Benchmark for K3Al2(AsO4)3 (Pna21)

### Volume
| source | value | notes |
|---|---|---|
| r²SCAN | 16.77 Å³/atom | calculated |
| expt. | 16.60 Å³/atom | 100 K, diffraction |